With B3LYP, we obtain for hexagonal AlAuS2 (space group P63/mmc) a computed minimum direct energy gap of 3.28 eV, a bandgap calculated with spin–orbit coupling (SOC) of 3.01 eV, a density ρ of 5.87 g/cm^3 and a formation energy with respect to competing phases of 39 meV per atom.
Calculations on tetragonal Hf2Al2Ca3SiO12 (space group I41/acd) with DFT (r2SCAN) yield a formation energy of -3.50 eV per atom.
With DFT (r2SCAN), we obtain for a (114)-oriented surface of tetragonal barium molybdate a surface energy per unit area of 0.53 J m⁻².
With DFT (r2SCAN), we obtain for a (0001)-oriented surface of rhombohedral Au4Ti4C3 (space group R-3m) (slab: large) an E_ad of F using r²SCAN of 0.75 eV.
Calculations on Ga2Ti5O3 (space group P3m1) with DFT (r2SCAN) yield a V/N of 13.1 Å^3/atom.
Calculations on a (110)-oriented surface of orthorhombic In5Rh4Li (space group Cmmm) with r2SCAN+rVV10 yield a work function Φ of 4.07 eV.
Calculations on monoclinic NbAcO4 (space group Cc) with hybrid DFT (HSE06) yield a computed E_g of 4.58 eV.
Calculations on a (211)-oriented surface of tetragonal MgTl2O4 (space group P4122) with DFT (r2SCAN) yield a surface energy per unit area of 1.09 J m⁻².
Calculations on rhombohedral Mn3NaO7 (space group R-3) with DFT (r2SCAN) (remark: the magnetic order is undecided) yield a largest atom-resolved magnetic moment of 2.30 Bohr magnetons, a saturation magnetization of 0.71 T and a lowest energy among non-FM spin configurations, referenced to FM of 1 meV per magnetic atom.
With DFT (r2SCAN), we obtain for orthorhombic Mo6V2MgS16 (space group Pnnm) an incompressibility of 55 GPa.
With DFT (r2SCAN), we obtain for the (10-10) surface of Y2ZrN3 (space group P63/mmc) a work function Φ of 2.83 eV.
With hybrid DFT (HSE06), we obtain for monoclinic calcium dialuminate (space group C2/c) a computed minimum direct energy gap of 5.87 eV.
Calculations on a neutral N vacancy defect (Vac_N) in triclinic Zn19AgGe20N40 (space group P1) (N-rich conditions) with DFT (r2SCAN) yield a formation energy of -0.21 eV.
With DFT (r2SCAN), we obtain for A15 Ta3Si a density ρ of 14.31 g/cm^3, a formation energy with respect to competing phases of 182 meV per atom, a cohesive energy of the solid of 7.44 eV per atom and an electronic DOS g(E_F) of 1.15 per eV per atom. Measurements on Ta3Si (PTi3 type, P42/n) find a density of 14.11 g/cm³.
Calculations on a (010)-oriented surface of orthorhombic Ni6Ge3Sb (space group Pmc21) with PET-MAD, on structures that it relaxed and DFT didn't (remark: on (010), nearest to Ni) yield a dissociation barrier of adsorbed H2 (MLIP, on MLIP-relaxed structures) of 0.18 eV, a transition-state energy E_TS for dissociative adsorption of H2 (ML force field for both relaxation and energies) of 0.00 eV and a MLIP energy of adjacent coadsorbed H2 fragments (MLIP-relaxed structures) of -0.87 eV.
With DFT (r2SCAN), we obtain for hexagonal AlTi6Ge (space group P-6m2) an incompressibility of 128 GPa.
With DFT (r2SCAN), we obtain for orthorhombic Sc5Si4 (space group Pnma) (remark: the magnetic order is undecided) a magnetic moment per atom of 0.15 Bohr magnetons per atom.
Calculations on HfNi2Pt (space group P4/mmm) with DFT (r2SCAN) yield a formation energy of -0.74 eV per atom.
With DFT (r2SCAN), we obtain for tetragonal TaMgBiO6 (space group P-421m) an incompressibility of 161 GPa.
With a calculation of effective masses (r2SCAN on HSE06's structure, without spin-orbit coupling), we obtain for ZnBeGe2N4 (space group Pmn21) a depth of the highest opposite-spin valence state below the valence band maximum of 0.00 eV.
With r2SCAN+D4, we obtain for rhombohedral Sb2Te3 (space group R-3m) an incompressibility of 28 GPa. Experimentally, it has a bulk modulus of 40 GPa (equation of state with B' = 4.0).
Calculations on the (10-13) surface of MgHf2N3 (space group P-3m1) with DFT (r2SCAN) yield a surface energy per unit area of 1.64 J m⁻².
Calculations on monoclinic silver trifluoride (space group C2/c) with the study of doping limits (r2SCAN, against HSE06's band edges) yield a p-type doping limit above the VBM of -0.57 eV and an n-type Fermi-level pinning position below the conduction band edge of -0.74 eV.
Calculations on tetragonal AlTiSi (space group P4/nmm) with DFT (r2SCAN) yield a V/N of 16.0 Å^3/atom.